DFT results

Q: What does ωB97M-V//r2SCAN+rVV10 give for the SO$_2$/Ge(100) adsorption system, bare p(2×2) substrate with buckled dimers (0.78 intact molecules per nm²) (remark: the same calculation in r2SCAN+rVV10 missed its lab check)?
A: The ΔE$_{ads}$ (negative means binding) is -1.30 eV.

Q: What does scalar-relativistic Hartree-Fock give for the isolated neutral Fe–W diatomic system (ΔE = E$_{pair}$ − ΣE_atom, lowest electronic state identified) (remark: not checked against measurements)?
A: The interatomic potential at 0.7 Å is 691.7 eV, the interatomic potential at 0.8 Å is 384.6 eV and the interatomic potential at 0.9 Å is 221.8 eV.

Q: What does RPBE-D3//r2SCAN+rVV10 give for CO on the (111) face of fluorinated bixbyite In$_2$O$_3$ with 3.4 bridging F/nm² (0.56 intact molecules per nm²) (remark: not checked against measurements; a bond of the surface opens)?
A: The ΔE$_{ads}$ (negative means binding) is 0.14 eV.

Q: What does DFT-LDA give for zinc-blende-type GaN alloyed with Sc at a cation fraction of 45.8% (0 GPa, Ga$_{26}$Sc$_{22}$N$_{48}$ quasirandom supercell, single configuration) (remark: not checked against measurements)?
A: The energy referenced to the wurtzite polymorph is 79.6 meV per formula unit.

Q: What does rev-vdW-DF2 give for the elementary step CH$_2$NH* → CH$_2$N* + H* on β-Mo$_2$N(001) (Mo/N termination)?
A: The stretched N-H bond length in the TS geometry (bond breaking) is 1.52 Å, the magnitude of the TS imaginary frequency with the slab atoms held fixed is 1205 1/cm, the net Bader charge of the adsorbate at the transition state is -1.00 e and the zero-point energy correction to the forward activation energy is -0.19 eV.

Task: estimate the r²SCAN result for defect complex of an oxygen vacancy and an added nitrogen atom near the a-HfO$_2$/a-InGaZn$_4$O$_7$ heterointerface (2.7 angstroms inside the InGaZn$_4$O$_7$ (amorphous) from interface 1) (remark: one site in one model; the glass itself may hold the carrier; includes a wider rearrangement of the stack; the same calculation in HSE06 missed its lab check).
Answer: thermodynamic transition level ε(+3/+2) relative to the valence band maximum of amorphous InGaZn$_4$O$_7$ 0.63 eV and thermodynamic transition level ε(+2/0) relative to the valence band maximum of amorphous InGaZn$_4$O$_7$ 0.79 eV

Q: What does r²SCAN give for a Mo$_\text{C}$ center in cubic diamond (C) (charge state 0, 2 unpaired spins)?
A: The onsite force constant Φ$_{ii}$ of the molybdenum atom along any direction is 42.2 eV/Å².

Task: estimate the r2SCAN+rVV10//rev-vdW-DF2 result for CH₂CNCH* + O* -> CH₂CNC* + OH* on Ir (111) (remark: the same calculation in rev-vdW-DF2 missed its lab check).
Answer: E$_a$ relative to separately adsorbed reactants 1.37 eV

Q: What does HSE06 on r2SCAN geometries give for an O atom (bonded to 3 Ga; 2.97 Å from the defect) at an O vacancy holding one H (charge -1; as H on metal; the missing O was bonded to 1 In, 1 Ga and 1 Zn; nearest metals Zn at 1.8 Å, In at 2.4 Å, Ga at 2.8 Å, In at 2.9 Å and Zn at 3.0 Å) in amorphous InGaZnO4 of low density (5.53 g/cm³) (remark: such values missed their lab check; a learned potential made the glass; metals trap two of the electrons, and in HSE06 such forms are almost never as stable as charge +1; includes a lasting rearrangement of the glass)?
A: The C_Q (e²qQ/h) of ¹⁷O is -4.63 MHz.

Q: What does r²SCAN give for BaAg2As2 (space group I4/mmm)?
A: The unit cell dimension a is 4.578 Å and the lattice parameter c is 11.235 Å.
In the lab, BaAg2As2 (I4/mmm) shows a = 4.603, c = 10.867 Å (single crystal, 295 K, single-crystal and powder X-ray diffraction).

Task: estimate the r2SCAN+rVV10 result for SiH$_4$ adsorption on GaAs(110) bearing Ga–OH and As–H terminations, one per top atom (0.74 intact molecules per nm²) (remark: the surface is metastable, as it has a lower form).
Answer: surface distortion energy 0.01 eV, adsorbate deformation energy 0.01 eV, interaction energy (E$_{int}$) of the distorted fragments, adsorbate and surface -0.26 eV, nonlocal dispersion contribution to the adsorption energy -0.12 eV, ΔE$_{ZPE}$ on adsorption 0.04 eV and highest-frequency harmonic mode of the adsorbate 2257 1/cm

Task: estimate the HSE06 ΔSCF result for a Si atom (bonded to 3 Si at 2.33 to 2.37 Å; 2.3 Å from the defect's centre; 2.6 Å into the Si0.75Ge0.25 from the interface) at a Si vacancy (charge -2; 4.5 Å into the Si0.75Ge0.25 from the interface) in a stack of SiO2 on Si0.75Ge0.25(110) strained to Si (remark: atoms' shifts narrowly missed their lab check; one small model of the interface; the frozen core made Si's shifts 12% too large in test molecules).
Answer: change in the same atom's Si 2p binding energy on introducing the defect -1.68 eV

Q: What does rev-vdW-DF2//r2SCAN+rVV10 give for the reaction SiHCl3(g) → SiHCl2* + Cl* (dissociative adsorption; SiHCl2 goes to the Ge atom and Cl to the Si atom) at the two atoms of one dimer (bare Si and bare Ge) on otherwise H-covered Si0.75Ge0.25(001)-2×1, strained to the lattice of Si (−1.0%) (2.36 nm² cell) (remark: r2SCAN+rVV10 missed its lab check on barriers; one random arrangement of the alloy)?
A: The ΔE‡ (from the adsorbed state) is 0.29 eV, the apparent activation energy (TS relative to the separated reactants) is -0.08 eV, the reverse barrier is 1.84 eV and the max(E$_j$ − E$_i$) over all states i and later states j of the reaction path is 0.29 eV.

Task: estimate the transition-state theory on rev-vdW-DF2//r2SCAN+rVV10 result for tricarbonyl(2,3-dimethylbutadiene)ruthenium adsorbed on a full inhibitor layer of butanethiol (bound by BuSH → C4H9S* + ½ H2; 5.7 per nm²) on bare ruthenium(0001) (supercell area 1.57 nm², p$_{gas}$ = 10 Pa) (remark: not checked against measurements; with estimated vibrations).
Answer: log10 of the equilibrium fractional coverage of the molecular (non-dissociated) precursor state at 250 °C, ignoring its reactions -11.6

Task: estimate the harmonic transition-state theory on optB88-vdW//rev-vdW-DF2 result for the MoO(OH)Br$_2$* fragmentation step giving MoOBr$_2$* + OH* on an Mo(110) slab (remark: the same calculation in rev-vdW-DF2 missed its lab check on barriers; further bonds break past the saddle).
Answer: base-10 logarithm of the forward reaction rate constant in s⁻¹ at 200 °C 3.9, base-10 logarithm of the forward reaction rate constant in s⁻¹ at 300 °C 5.6, base-10 logarithm of the forward reaction rate constant in s⁻¹ at 400 °C 6.7 and log10 of the reverse rate coefficient in s⁻¹ per surface site at 300 °C, for unit coverages of the reacting species 4.8

Q: What does LAK on r2SCAN geometries give for the O atom (of those within 4 Å) whose 1s level changes most at an O vacancy holding one H (charge +1) in amorphous multicomponent oxide with In, Ga and Zn cations in a mole ratio of 2:1:3 (remark: such values missed their lab check; a learned potential made the glass)?
A: The mean magnitude of the ¹⁷O quadrupolar coupling constant C_Q over 6 sites is 3.37 MHz, the smallest absolute ¹⁷O quadrupole coupling constant C_Q among 6 sites is 0.80 MHz, the largest absolute ¹⁷O quadrupole coupling constant C_Q among 6 sites is 5.25 MHz and the standard deviation (1σ) of the magnitude of the ¹⁷O quadrupolar coupling constant C_Q over 6 sites is 1.71 MHz.